Relaxed structures from a DFT study of Zr on In's site in InN (P63mc)

They can include metastable forms, forms that only their symmetry keeps from distorting, and reference structures, such as a clean host or a free molecule. Many lattices were held, and may come from another functional.

A supercell with the defect (35 In, 36 N and 1 Zr atoms, charge +1), relaxed in r2SCAN:
72
Lattice="10.6553 0 0 5.3277 9.2278 0 0 0 11.4581" pbc="T T T"
N 10.655 2.05 2.064
N 3.549 2.05 2.158
N 7.106 2.05 2.158
N 5.328 5.126 2.159
N 8.881 5.124 2.158
N 12.43 5.124 2.158
N 7.102 8.204 2.158
N 10.655 8.202 2.164
N 14.208 8.204 2.158
In 1.786 1.019 2.859
In 5.328 1.024 2.858
In 8.869 1.019 2.859
In 3.554 4.102 2.856
In 7.101 4.102 2.856
In 10.655 4.113 2.859
In 5.327 7.174 2.856
In 8.88 7.177 2.858
In 12.43 7.177 2.858
N 1.769 1.029 5.023
N 5.327 1.026 5.028
N 8.886 1.029 5.023
N 3.551 4.1 5.027
N 7.104 4.1 5.027
N 10.655 4.093 5.023
N 5.328 7.178 5.027
N 8.878 7.176 5.028
N 12.432 7.176 5.028
In 3.552 2.052 5.716
In 7.103 2.052 5.716
In 10.655 2.05 5.731
In 5.328 5.126 5.714
In 8.878 5.126 5.716
In 12.433 5.126 5.716
In 7.102 8.201 5.716
In 10.655 8.202 5.714
In 14.208 8.201 5.716
N 3.55 2.049 7.895
N 7.105 2.049 7.895
N 10.655 2.05 7.914
N 5.328 5.126 7.888
N 8.881 5.125 7.895
N 12.429 5.125 7.895
N 7.104 8.204 7.895
N 10.655 8.202 7.888
N 14.207 8.204 7.895
In 1.785 1.02 8.567
In 5.327 1.021 8.572
In 8.87 1.02 8.567
In 3.554 4.102 8.576
In 7.101 4.102 8.576
In 10.655 4.111 8.567
In 5.328 7.174 8.576
In 8.882 7.178 8.572
In 12.428 7.179 8.572
N 5.328 1.021 10.749
N 8.882 7.178 10.749
N 12.428 7.178 10.749
N 1.722 1.055 10.782
N 8.933 1.056 10.782
N 10.655 4.039 10.782
N 3.549 4.099 10.751
N 7.106 4.099 10.751
N 5.327 7.179 10.751
In 3.568 2.057 11.45
In 7.087 2.057 11.45
Zr 10.655 2.05 11.433
In 5.328 5.126 11.446
In 8.866 5.137 11.45
In 12.445 5.137 11.45
In 7.106 8.184 11.45
In 14.205 8.185 11.45
In 10.655 8.202 11.454

A supercell with the defect (95 In, 96 N and 1 Zr atoms, charge +1), relaxed in r2SCAN:
192
Lattice="14.2071 0 0 7.1036 12.3037 0 0 0 17.1871" pbc="T T T"
N 14.206 2.05 2.061
N 3.547 2.05 2.156
N 7.103 2.05 2.158
N 10.658 2.05 2.156
N 5.326 5.125 2.158
N 8.879 5.126 2.158
N 12.432 5.123 2.155
N 15.98 5.123 2.156
N 7.103 8.202 2.158
N 10.655 8.202 2.158
N 14.206 8.201 2.161
N 17.758 8.201 2.158
N 8.877 11.28 2.155
N 12.43 11.278 2.161
N 15.983 11.278 2.161
N 19.536 11.281 2.156
In 1.786 1.018 2.856
In 5.329 1.023 2.855
In 8.876 1.024 2.855
In 12.419 1.018 2.857
In 3.554 4.103 2.856
In 7.103 4.101 2.854
In 10.651 4.103 2.855
In 14.206 4.113 2.857
In 5.327 7.176 2.854
In 8.878 7.176 2.854
In 12.43 7.179 2.856
In 15.982 7.179 2.855
In 7.103 10.248 2.855
In 10.657 10.251 2.855
In 14.207 10.253 2.856
In 17.756 10.251 2.855
N 1.77 1.03 5.016
N 5.326 1.027 5.025
N 8.882 1.027 5.025
N 12.439 1.03 5.017
N 3.551 4.101 5.025
N 7.104 4.102 5.025
N 10.658 4.101 5.024
N 14.208 4.094 5.017
N 5.328 7.178 5.025
N 8.881 7.178 5.025
N 12.432 7.176 5.026
N 15.983 7.176 5.026
N 7.105 10.256 5.024
N 10.655 10.255 5.025
N 14.208 10.254 5.027
N 17.762 10.255 5.025
In 3.552 2.052 5.72
In 7.104 2.052 5.719
In 10.656 2.053 5.72
In 14.208 2.052 5.731
In 5.329 5.128 5.719
In 8.88 5.128 5.719
In 12.431 5.127 5.72
In 15.984 5.127 5.72
In 7.104 8.203 5.718
In 10.656 8.203 5.719
In 14.208 8.203 5.719
In 17.76 8.203 5.719
In 8.879 11.279 5.72
In 12.432 11.279 5.719
In 15.984 11.28 5.719
In 19.537 11.279 5.72
N 3.548 2.049 7.891
N 7.103 2.049 7.891
N 10.657 2.049 7.892
N 14.206 2.05 7.899
N 5.325 5.125 7.891
N 8.88 5.125 7.891
N 12.433 5.124 7.892
N 15.98 5.124 7.892
N 7.103 8.203 7.891
N 10.655 8.202 7.891
N 14.206 8.201 7.891
N 17.758 8.202 7.891
N 8.878 11.281 7.891
N 12.43 11.278 7.891
N 15.983 11.278 7.891
N 19.535 11.28 7.892
In 1.775 1.024 8.59
In 5.327 1.025 8.581
In 8.879 1.025 8.581
In 12.43 1.024 8.59
In 3.55 4.1 8.583
In 7.103 4.101 8.58
In 10.655 4.1 8.583
In 14.206 4.101 8.59
In 5.327 7.176 8.58
In 8.879 7.176 8.58
In 12.43 7.176 8.581
In 15.982 7.176 8.581
In 7.103 10.253 8.583
In 10.654 10.252 8.581
In 14.206 10.252 8.579
In 17.758 10.252 8.581
N 1.776 1.027 10.766
N 5.328 1.027 10.756
N 8.881 1.027 10.756
N 12.433 1.027 10.766
N 3.552 4.102 10.759
N 7.105 4.102 10.754
N 10.657 4.102 10.759
N 14.208 4.101 10.767
N 5.329 7.178 10.754
N 8.881 7.178 10.754
N 12.432 7.177 10.756
N 15.984 7.177 10.756
N 7.105 10.255 10.759
N 10.655 10.254 10.756
N 14.208 10.254 10.753
N 17.761 10.254 10.756
In 3.555 2.052 11.446
In 7.104 2.052 11.441
In 10.654 2.052 11.446
In 5.33 5.128 11.442
In 8.879 5.128 11.442
In 12.43 5.129 11.446
In 15.986 5.129 11.446
In 7.104 8.201 11.442
In 10.655 8.203 11.442
In 14.208 8.204 11.441
In 17.761 8.203 11.441
In 8.881 11.277 11.446
In 12.433 11.279 11.441
In 15.983 11.279 11.441
In 19.535 11.276 11.446
In 14.208 2.051 11.452
N 3.552 2.049 13.627
N 10.654 2.049 13.627
N 14.206 2.049 13.643
N 7.103 2.051 13.617
N 5.328 5.126 13.617
N 8.878 5.126 13.617
N 12.431 5.126 13.628
N 15.982 5.126 13.627
N 7.103 8.201 13.617
N 10.654 8.201 13.618
N 14.206 8.202 13.616
N 17.759 8.201 13.617
N 8.88 11.277 13.628
N 12.431 11.277 13.616
N 15.982 11.277 13.616
N 19.533 11.277 13.627
In 1.785 1.019 14.293
In 5.332 1.021 14.303
In 8.873 1.021 14.303
In 12.42 1.018 14.293
In 3.556 4.103 14.306
In 7.103 4.101 14.306
In 10.65 4.103 14.306
In 14.207 4.111 14.293
In 5.327 7.176 14.306
In 8.878 7.176 14.306
In 12.431 7.182 14.304
In 15.982 7.182 14.303
In 7.103 10.246 14.306
In 10.66 10.249 14.304
In 17.753 10.249 14.303
In 14.206 10.252 14.305
N 5.325 1.023 16.48
N 8.883 1.023 16.48
N 1.722 1.06 16.509
N 12.485 1.057 16.51
N 14.21 4.037 16.509
N 3.551 4.101 16.481
N 7.105 4.1 16.481
N 10.659 4.101 16.481
N 5.327 7.179 16.48
N 8.882 7.179 16.48
N 12.436 7.177 16.479
N 15.98 7.176 16.48
N 7.105 10.257 16.481
N 10.657 10.258 16.48
N 14.208 10.254 16.48
N 17.759 10.258 16.48
Zr 14.206 2.05 17.16
In 3.57 2.058 17.176
In 7.104 2.052 17.174
In 10.638 2.058 17.176
In 5.332 5.13 17.174
In 8.877 5.13 17.174
In 12.418 5.141 17.176
In 15.998 5.139 17.176
In 7.105 8.199 17.174
In 10.655 8.203 17.174
In 14.208 8.208 17.178
In 17.76 8.202 17.174
In 8.885 11.26 17.175
In 12.436 11.277 17.178
In 15.981 11.277 17.178
In 19.531 11.26 17.176

A supercell with the defect (35 In, 36 N and 1 Zr atoms, charge +1), relaxed in HSE06 with r2SCAN's correction to the forces for the k-mesh:
72
Lattice="10.6243 0 0 5.3121 9.2009 0 0 0 11.4247" pbc="T T T"
N 10.621 2.041 2.058
N 3.536 2.042 2.152
N 7.082 2.042 2.152
N 5.309 5.108 2.152
N 8.852 5.107 2.152
N 12.391 5.107 2.152
N 7.078 8.177 2.152
N 10.621 8.175 2.157
N 14.163 8.177 2.152
In 1.779 1.012 2.85
In 5.309 1.018 2.849
In 8.838 1.012 2.849
In 3.541 4.088 2.848
In 7.077 4.088 2.848
In 10.621 4.1 2.849
In 5.308 7.15 2.848
In 8.851 7.154 2.849
In 12.39 7.154 2.849
N 1.768 1.029 5.007
N 5.316 1.026 5.013
N 8.864 1.029 5.007
N 3.544 4.092 5.013
N 7.087 4.091 5.012
N 10.628 4.085 5.007
N 5.316 7.16 5.013
N 8.856 7.158 5.013
N 12.4 7.158 5.014
In 3.546 2.05 5.699
In 7.086 2.05 5.699
In 10.628 2.048 5.71
In 5.316 5.115 5.698
In 8.855 5.115 5.699
In 12.4 5.115 5.699
In 7.086 8.181 5.699
In 10.628 8.182 5.698
In 14.17 8.181 5.699
N 3.536 2.04 7.872
N 7.081 2.04 7.872
N 10.621 2.042 7.889
N 5.309 5.109 7.866
N 8.852 5.108 7.872
N 12.39 5.108 7.872
N 7.08 8.178 7.872
N 10.621 8.175 7.865
N 14.162 8.178 7.872
In 1.775 1.015 8.541
In 5.308 1.016 8.547
In 8.841 1.014 8.541
In 10.62 4.096 8.541
In 8.853 7.155 8.547
In 12.388 7.155 8.547
In 3.54 4.088 8.551
In 7.077 4.088 8.551
In 5.308 7.151 8.551
N 5.316 1.022 10.719
N 3.543 4.091 10.72
N 7.089 4.091 10.72
N 5.316 7.162 10.72
N 8.859 7.16 10.719
N 12.396 7.16 10.719
N 1.72 1.056 10.751
N 8.911 1.056 10.751
N 10.628 4.029 10.751
Zr 10.628 2.048 11.4
In 3.562 2.055 11.416
In 7.07 2.055 11.416
In 5.316 5.115 11.412
In 8.842 5.125 11.416
In 12.414 5.125 11.416
In 7.088 8.164 11.417
In 10.628 8.182 11.42
In 14.167 8.164 11.417

A supercell with the defect (35 In, 36 N and 1 Zr atoms, charge +1), relaxed in PBEsol with r2SCAN's correction to the forces for the k-mesh:
72
Lattice="10.6145 0 0 5.3072 9.1924 0 0 0 11.4318" pbc="T T T"
N 10.61 2.039 2.057
N 3.532 2.039 2.152
N 7.075 2.039 2.152
N 5.304 5.103 2.153
N 8.843 5.102 2.152
N 12.378 5.101 2.152
N 7.072 8.17 2.151
N 10.611 8.168 2.157
N 14.15 8.169 2.152
In 1.774 1.013 2.852
In 5.303 1.017 2.852
In 8.832 1.013 2.853
In 3.536 4.084 2.851
In 7.07 4.084 2.851
In 10.61 4.093 2.853
In 5.304 7.144 2.85
In 8.843 7.148 2.852
In 12.379 7.147 2.852
N 1.766 1.028 5.009
N 5.311 1.026 5.015
N 8.856 1.028 5.009
N 3.541 4.088 5.014
N 7.082 4.088 5.014
N 10.618 4.08 5.009
N 5.312 7.154 5.013
N 8.848 7.152 5.015
N 12.389 7.152 5.015
In 3.542 2.048 5.704
In 7.08 2.048 5.704
In 10.618 2.046 5.718
In 5.311 5.111 5.702
In 8.848 5.11 5.704
In 12.388 5.11 5.704
In 7.079 8.174 5.704
In 10.619 8.175 5.702
In 14.157 8.174 5.704
N 3.533 2.038 7.875
N 7.074 2.038 7.875
N 10.61 2.038 7.894
N 5.304 5.103 7.867
N 8.844 5.102 7.875
N 12.378 5.102 7.875
N 7.073 8.169 7.875
N 10.611 8.167 7.867
N 14.149 8.169 7.875
In 1.773 1.013 8.551
In 5.303 1.015 8.554
In 8.832 1.012 8.551
In 3.537 4.084 8.557
In 7.07 4.084 8.558
In 10.61 4.091 8.552
In 5.303 7.143 8.557
In 8.845 7.148 8.554
In 12.376 7.148 8.554
N 5.311 1.022 10.723
N 3.54 4.088 10.724
N 7.083 4.088 10.724
N 5.312 7.155 10.724
N 8.853 7.155 10.723
N 12.385 7.154 10.723
N 1.718 1.056 10.757
N 8.902 1.055 10.757
N 10.619 4.025 10.757
Zr 10.617 2.046 11.409
In 3.557 2.054 11.424
In 7.065 2.054 11.424
In 5.311 5.111 11.421
In 8.836 5.122 11.424
In 12.401 5.12 11.424
In 7.083 8.158 11.424
In 10.619 8.175 11.429
In 14.155 8.158 11.424
